Calculated properties

optB88-vdW run on Pb₆YSr [Fm-3m, no. 225] finished: V/N = 30.8 Å³/atom
r²SCAN run on Sn₂Pb₃SeTe₄ [Imm2, no. 44] finished: V/N = 33.1 Å³/atom
EAM (force field) run on Pt2Pd [I4/mmm] finished: V/N = 14.9 Å³/atom
vdW-DF-cx run on Ge₂SnF₈ [C2/m, no. 12] finished: V/N = 14.9 Å³/atom
SevenNet-0 (machine-learned potential) run on La6Co2N [C2/m] (remark: doubtful: it relaxed to a cell whose proportions differ from the given one's by over 8%) finished: V/N = 28.0 Å³/atom
HSEsol run on Ga2Al2P3As [Cmm2] finished: V/N = 20.6 Å³/atom
SevenNet-0 (machine-learned potential) run on Cu₂Pd₅Sb [I4/mmm, no. 139] (remark: doubtful: it relaxed to a cell whose proportions differ from the given one's by over 8%) finished: V/N = 15.1 Å³/atom
r²SCAN run on cesium hexachlorostannate(IV) (Cs₂SnCl₆) [P-3m1, no. 164] finished: V/N = 31.5 Å³/atom [measured: Cs2SnCl6 (Fm-3m): volume = 30.78 Å³/atom (diffraction)]
PET-OMAD-S (machine-learned potential) run on Au₂La₃Si₄ [C2/m, no. 12] finished: V/N = 22.0 Å³/atom
HSE06 run on gallium(II) selenide (GaSe) [Fm-3m, no. 225] finished: V/N = 20.5 Å³/atom [measured: GaSe (P63/mmc): volume = 24.24 Å³/atom (diffraction)]
MACE-MPA-0 (machine-learned potential) run on In₂NiPd [Fm-3m, no. 225] finished: V/N = 16.8 Å³/atom
PBEsol run on ZnSc₂Mg [Fm-3m, no. 225] finished: V/N = 20.0 Å³/atom
r²SCAN run on FeMnCaSi₂ [I-4m2, no. 119] finished: V/N = 15.8 Å³/atom
r²SCAN run on PbCsAs [R3m, no. 160] finished: V/N = 38.1 Å³/atom
vdW-DF-C09 run on molybdenum(VI) tetrachloride oxide (MoOCl₄) [I4, no. 79] finished: V/N = 21.4 Å³/atom
Stillinger-Weber (force field) run on Cd₂ZnHgS₄ [Amm2, no. 38] finished: V/N = 23.6 Å³/atom